Calculated properties

NbW2MoSe8 (P-6m2), -4.5% biaxial strain in the (0001) plane by PBE => theoretical electronic band gap 0.00 eV
nickel monosilicide (Pmmn), +1.2% biaxial strain in the (100) plane by PBEsol => maximum distance from Si to its first-shell neighbors 2.372 Å, strain perpendicular to the (100) plane -1.962 %
ZrSnS4 (P2/m), at 2 GPa by PBE+D3(BJ) => lowest q = 0 optical phonon frequency ν_opt (minus sign if imaginary) 46.52 cm⁻¹
HfGeO4 (P-421m) by r2SCAN => directional harmonic mean hole mass ⟨1/mh*⟩⁻¹ 1.991 m_0, G_Hill 122.8 GPa, modulus of elasticity (Hill average) 313.1 GPa, elastic stiffness c11 302.5 GPa, elastic stiffness c12 185.3 GPa
potassium niobate (Pm-3m), +2.25% biaxial strain in the (001) plane by PET-OMAD-S (machine-learned potential) (remark: without LO-TO splitting) => ω_max(Γ) 471 cm⁻¹; vs experimental value: unstrained KNbO3 (cubic, Pm-3m): highest zone-centre phonon = 815 cm⁻¹ (1180 K, LO3 mode, IR reflectance)
IrRuSi2 (Pmn2_1) by PBE => formation energy from the elements -0.65 eV atom⁻¹
In2AlP2As (Imm2) by PET-OMAD-S (machine-learned potential) => cell volume per atom 24.5 Å^3/atom
Ti2CN (P4/mmm), +1% biaxial strain in the (001) plane by PBEsol => electronic density of states at the Fermi level N(EF) 0.322 states/eV per atom, mean carrier speed at the Fermi energy 5.967 10⁵ m/s, strain energy 3.934 meV per atom, mean in-plane stress (negative in compression) 6.444 GPa
triphylite (lithium iron phosphate), -3% biaxial strain in the (001) plane, other dimensions held by PBEsol (remark: not the ground state) => net magnetic moment μ 0.57 Bohr magnetons per atom; vs experimental value: unstrained LiFePO4 (orthorhombic olivine, Pnma): saturation moment per atom = 0.6286 μB (single crystal, in a saturating field, 5 K, pulsed-field magnetization)
Ag2CuSn (Pmm2) by PBE => cell volume per atom 17.9 Å^3/atom
Pt2Pd2GeSi3 (Pm) by PET-OMAD-S (machine-learned potential) => cell volume per atom 15.0 Å^3/atom
rutile SnO2 (P42/mnm), -3% biaxial strain in the (001) plane by PBE => strain energy 20.23 meV per atom, mean in-plane stress (negative in compression) -8.757 GPa
Si8CGe7 (C2), -0.75% biaxial strain in the (001) plane by GFN1-xTB (tight binding) => cell volume per atom 20.9 Å^3/atom
Pb2SSe, nanosheet by r2SCAN (remark: doubtful) => IP 4.56 eV
TiNb5CN5 (P3m1), at 8 GPa by SevenNet-l3i5 (machine-learned potential) => cell volume per atom 10.6 Å^3/atom
CaMgAsI (Pmm2) by GW (G₀W₀@PBE) => theoretical electronic band gap 2.02 eV
BaCaW2O8 (I-4), -1.5% biaxial strain in the (001) plane by LDA => theoretical electronic band gap 4.02 eV
NiHfO3 (R3c) by PBEsol => cell volume per atom 10.9 Å^3/atom
3R-WS2 (R3m), +1.6% uniaxial strain along [11-20] by optB88-vdW => cell volume per atom 18.6 Å^3/atom; vs experimental value: unstrained WS2 (R3m): volume = 17.74 Å³/atom (diffraction)
hexagonal gallium nitride, -1% uniaxial strain along [0001] by PBE+D3(BJ)+SOC => theoretical electronic band gap 2.10 eV; vs experimental value: unstrained GaN (P63mc): band gap = 3.36 eV (300 K, direct)
MgZnSn2O6 (R3), +1.2% biaxial strain in the (0001) plane by PBEsol => unit-cell parameter a 5.355 Å, c-axis length 13.96 Å, density ρ 6.078 g/cm^3, average nearest-neighbour interatomic distance 2.049 Å, shortest center-to-vertex distance in the Zn coordination polyhedron 2.044 Å, maximum distance from Zn to its first-shell neighbors 2.044 Å
Cu2InGaO4 (P-3m1) by PBE => cell volume per atom 12.9 Å^3/atom
WMoP2As2 (Cm), +2% uniaxial strain along [001] by PBEsol => unit-cell parameter a 11.38 Å, b 3.173 Å, c-axis length 5.231 Å, density ρ 8.640 g/cm^3, average nearest-neighbour interatomic distance 2.363 Å, shortest center-to-vertex distance in the W coordination polyhedron 2.465 Å
titanium aluminum carbide 312 (P6_3/mmc) by PBEsol => density ρ 4.326 g/cm^3, average nearest-neighbour interatomic distance 2.218 Å, unit-cell parameter a 3.053 Å, c-axis length 18.50 Å, avg. 1NN shell distance (Ti site) 2.121 Å; vs experimental value: density = 4.2 g/cm³ (312 MAX phase), a = 3.08 Å (powder XRD)